{"formula": "cobalt telluride (CoTe)", "sg": "I4/m, No. 87", "xc": "PBEsol", "V/N [Å³/atom]": 18.6}
{"formula": "O6 Te1 W1", "sg": "P6/mmm, No. 191", "case": "+2.4% equibiaxial strain in (11-20)", "xc": "r²SCAN", "calculated smallest direct gap [eV]": 0.166}
{"formula": "IrRh3", "sg": "Pm-3m", "xc": "PBEsol", "C44 [GPa]": 226.5, "Poisson's ratio (Voigt–Reuss–Hill average)": 0.251, "isotropic aggregate V_P [km/s]": 6.122, "S-wave velocity of the polycrystalline material [km/s]": 3.530, "Debye temperature (elastic) [K]": 487.5}
{"formula": "platinum niobium selenide (PtNb2Se6)", "sg": "C2/m, No. 12", "case": "-0.8% equibiaxial strain in (010)", "xc": "rev-vdW-DF2", "mean density of states in a window of roughly ±0.2 eV centred on E_F [states/eV per atom]": 0.212, "ΔE vs. the undeformed cell [meV per atom]": 1.081, "mean biaxial stress (tension positive) [GPa]": -0.875}
{"formula": "ordered NiGe0.5Si0.5", "sg": "Pmc21, No. 26", "case": "under uniaxial strain of +1.6% in the [100] direction, other dimensions fixed", "xc": "PBEsol", "remark": "doubtful: the k-mesh, or the interpolation on it, may be too coarse", "mean density of states in a window of roughly ±0.2 eV centred on E_F [states/eV per atom]": 0.275}
{"formula": "indium telluride (InTe2)", "sg": "Cmcm, No. 63", "xc": "r2SCAN+D3(BJ)", "remark": "doubtful: it relaxed to a cell whose proportions differ from the given one's by over 8%", "mean density of states in a window of roughly ±0.2 eV centred on E_F [states/eV per atom]": 0.190}
{"formula": "Mg7Tl", "sg": "P-6m2", "xc": "LAK", "formation enthalpy [eV per atom]": 0.05}
{"formula": "alpha-AgGaO2", "sg": "R-3m", "case": "+0.8% uniaxial strain along [0001]", "xc": "r²SCAN", "ΔE vs. the undeformed cell [meV per atom]": 0.929, "uniaxial stress σ (positive in tension) [GPa]": 3.254}
{"formula": "magnesium scandium oxide (MgSc2O)", "sg": "R-3m, No. 166", "xc": "HSE06", "V/N [Å³/atom]": 17.2}
{"formula": "C20H16Br4FeS8Se8", "sg": "P-1, No. 2", "case": "uniaxial strain ε = -1% along [010]", "xc": "rVV10", "longest center-to-vertex distance in the H coordination polyhedron [Å]": 1.100}
{"formula": "Ge1 O3 Pb1", "sg": "Pmmn, No. 59", "xc": "HSE06", "m_e* [m₀]": 0.42}
{"formula": "potassium aluminum fluoride (K3AlF6)", "sg": "R-3, No. 148", "xc": "HSE06", "ρ [g/cm³]": 2.698, "mean nearest-neighbor separation [Å]": 2.069, "lattice parameter a [Å]": 6.165, "unit-cell edge length c [Å]": 14.49, "min. NN distance for Al [Å]": 1.822}
{"formula": "intermetallic Lu4ZrAg5", "sg": "P4/mmm, No. 123", "xc": "PBEsol", "mean density of states in a window of roughly ±0.2 eV centred on E_F [states/eV per atom]": 0.775}
{"formula": "C2 La3 Si2", "sg": "I4/mmm, No. 139", "xc": "HISS", "calculated band gap E_g [eV]": 0.00}
{"formula": "intermetallic WFe2Ni", "sg": "P4/mmm, No. 123", "case": "+1.6% equibiaxial strain in (001)", "xc": "r²SCAN", "mean density of states in a window of roughly ±0.2 eV centred on E_F [states/eV per atom]": 0.527, "mean Fermi velocity ⟨v_F⟩ [10⁵ m/s]": 3.514, "spin polarization near the Fermi level [%]": -43.14, "max. atomic spin moment m_s [Bohr magnetons]": 1.719, "μ_orb of the most magnetic element [Bohr magnetons]": 0.044, "ΔE vs. the undeformed cell [meV per atom]": 5.718}
{"formula": "intermetallic HfAu2", "sg": "I4/mmm, No. 139", "xc": "WC", "lowest ω_opt(Γ) (< 0 if imaginary) [cm-1]": 106.9}
{"formula": "Ca1 O4 Si1 Sr1", "sg": "Cmcm, No. 63", "experiment": "Ca1 O4 Si1 Sr1 (Pna21): volume = 13.21 Å³/atom (diffraction)", "xc": "PBEsol", "V/N [Å³/atom]": 11.3}
{"formula": "ErAlH6", "sg": "R-3m", "xc": "PBEsol", "formation enthalpy [eV per atom]": -0.31}
{"formula": "intermetallic Ba2Pd4AuBi3", "sg": "P-4m2, No. 115", "xc": "SevenNet-l3i5 (machine-learned potential)", "V/N [Å³/atom]": 26.2}
{"formula": "zinc selenide (ZnSe)", "sg": "P63/mmc, No. 194", "experiment": "ZnSe (F-43m): volume = 22.55 Å³/atom (diffraction)", "xc": "MACE-MPA-0 (machine-learned potential)", "V/N [Å³/atom]": 19.4}
{"formula": "Co2Ru4Ni6Cu3", "sg": "C2/m", "xc": "HSE12", "mean density of states in a window of roughly ±0.4 eV centred on E_F [states/eV per atom]": 0.346, "spin polarization near the Fermi level [%]": 2.97, "max. atomic spin moment m_s [Bohr magnetons]": 2.432}
{"formula": "intermetallic Sc2Zr3Co2", "sg": "C2/m, No. 12", "case": "pressure: 6 GPa", "xc": "LDA", "mean density of states in a window of roughly ±0.2 eV centred on E_F [states/eV per atom]": 1.122}
{"formula": "tetragonal CrB", "case": "pressure: 15 GPa", "xc": "MVS", "mean density of states in a window of roughly ±0.2 eV centred on E_F [states/eV per atom]": 0.500}
{"formula": "Sb1 Sc1 Se1 Te2", "sg": "R3m, No. 160", "xc": "rVV10", "remark": "doubtful", "m_e* [m₀]": 0.77}
{"formula": "intermetallic Pt2CuZn", "sg": "Fm-3m, No. 225", "xc": "PET-OMAD-S (machine-learned potential)", "bulk modulus [GPa]": 192}
{"formula": "platinum lead hydride (PtPbH6)", "sg": "R-3m, No. 166", "xc": "PET-OMat-S (machine-learned potential)", "formation enthalpy [eV per atom]": 0.02}
{"formula": "CoCr2Se4", "sg": "C2/m", "case": "-1.5% biaxial strain in the (001) plane", "xc": "HSE06", "calculated band gap E_g [eV]": 0.00}
{"formula": "S6 Se4 Sn3 Ta2", "sg": "P3m1, No. 156", "xc": "r2SCAN+rVV10", "formation enthalpy [eV per atom]": -0.70}
{"formula": "intermetallic CoSn", "sg": "C2/m, No. 12", "experiment": "CoSn (P6/mmm): formation enthalpy = -7 kcal/mol, or -0.152 eV/atom (298 K)", "xc": "HSE06", "formation enthalpy [eV per atom]": 0.23}
{"formula": "alpha-SnSe", "experiment": "SnSe (Fm-3m): volume = 27.27 Å³/atom (diffraction)", "xc": "r2SCAN+rVV10", "V/N [Å³/atom]": 27.4}
{"formula": "Nb1 S5 Se1 Sn2", "sg": "P3m1, No. 156", "case": "uniaxial strain ε = -1.5% along [11-20]", "xc": "HSE06", "calculated band gap E_g [eV]": 0.00}
{"formula": "intermetallic LaFe4Al8", "sg": "I4/mmm, No. 139", "xc": "PBEsol+DMFT", "max. long-lived d moment (PM state) [Bohr magnetons]": 1.076, "maximum equal-time d-shell moment [Bohr magnetons]": 1.967, "quasiparticle mass renormalization": 2.730}